Computed values

Calculations on CrGa$_2$S$_4$ [P-3m1] with LDA yield a magnetic moment per atom of 0.46 Bohr magnetons per atom. With HSE12, we obtain for Fe$_2$CoSi [I-4m2] a magnetic moment per atom of 1.75 Bohr magnetons per atom. In experiments on Fe2CoSi (F-43m), the saturation moment per atom is 1.3 μB (polycrystal, 1.8 K, SQUID magnetometry). With OFR2, we obtain for CoO [P4$_2$/mmc] (constrained to the CrO lattice) a magnetic moment per atom of 0.59 Bohr magnetons per atom. Calculations on Ag2MnPbTe4 [I-42m] (on the lattice of Ag2HgPbTe4) with PBEsol yield a magnetic moment per atom of 0.43 Bohr magnetons per atom. With TM, we obtain for Fe$_2$Ga$_2$Ge [P-3m1] (remark: not the ground state) a magnetic moment per atom of 0.62 Bohr magnetons per atom. Calculations on VSnS$_2$Se$_2$ [P-3m1] with OFR2 yield a magnetic moment per atom of 0.17 Bohr magnetons per atom. Calculations on CaZrCo$_2$ [P4/mmm] (constrained to the CaZrIr$_2$ lattice) with r²SCAN yield a magnetic moment per atom of 0.30 Bohr magnetons per atom. With SOGGA, we obtain for ScFeCo$_2$C [P4/mmm] a magnetic moment per atom of 0.20 Bohr magnetons per atom. With WC, we obtain for Ni$_3$CuAl$_2$ [P3m1] a magnetic moment per atom of 0.06 Bohr magnetons per atom. With r²SCAN, we obtain for MgSc$_2$Rh [P4mm] (P = 6 GPa) a magnetic moment per atom of 0.26 Bohr magnetons per atom. With PBEsol, we obtain for VCo$_3$Al$_2$ [P4/mmm] (under uniaxial strain of -1.2% in the [001] direction) a magnetic moment per atom of 0.35 Bohr magnetons per atom. Calculations on SrMn$_2$As$_2$ [P-3m1] (constrained to the SrMn$_2$P$_2$ lattice) with HISS (remark: doubtful: it relaxed to a cell whose proportions differ from the given one's by over 8%) yield a magnetic moment per atom of 2.00 Bohr magnetons per atom. With TASK, we obtain for BaFeSeO6 [P312] (on the lattice of BaFeTeO6) (remark: doubtful) a magnetic moment per atom of 0.44 Bohr magnetons per atom. With PBEsol+SOC, we obtain for EuNiZnAl$_2$ [I4mm] a magnetic moment per atom of 1.35 Bohr magnetons per atom. With SCAN, we obtain for L12 PtNi$_3$ [Pm-3m] ((110) in-plane biaxial strain of +1%) a magnetic moment per atom of 0.74 Bohr magnetons per atom. As measured, unstrained PtNi3 (Cu3Au type (L1_2), ordered, Pm-3m) has a saturation moment per atom of 0.38 μB (annealed, ordered; extrapolated to 0 K). Calculations on Ni2Pd7 [Fmmm] with r²SCAN (remark: doubtful: two programs disagree under PBEsol) yield a magnetic moment per atom of 0.48 Bohr magnetons per atom. Calculations on MnNiPdO$_6$ [P312] with HSE06 yield a magnetic moment per atom of 0.33 Bohr magnetons per atom. Calculations on LaMnAsO$_6$ [P312] (constrained to the LaMnSbO$_6$ lattice) with HSE06 yield a magnetic moment per atom of 0.33 Bohr magnetons per atom. With LDA+U, we obtain for BaFeO3 [Pm-3m] (-2.25% biaxial strain in the (001) plane) a magnetic moment per atom of 0.80 Bohr magnetons per atom. In experiments on unstrained BaFeO3 (cubic perovskite, Pm-3m), the saturation moment per atom is 0.7 μB (powder, in a saturating field, magnetisation). Calculations on MnFeGa$_2$ [P4/mmm] with HSE06 yield a magnetic moment per atom of 1.57 Bohr magnetons per atom. With BLYP, we obtain for MnTiF6 [R-3] a magnetic moment per atom of 0.62 Bohr magnetons per atom. Calculations on KMoCl6 [R-3] with PBEsol+SOC yield a magnetic moment per atom of 0.12 Bohr magnetons per atom. Calculations on MnSnTaS$_6$ [P3m1] with LDA (VWN) yield a magnetic moment per atom of 0.33 Bohr magnetons per atom. With r²SCAN, we obtain for LiFeTi$_2$O$_6$ [R3] (remark: not the ground state) a magnetic moment per atom of 0.50 Bohr magnetons per atom.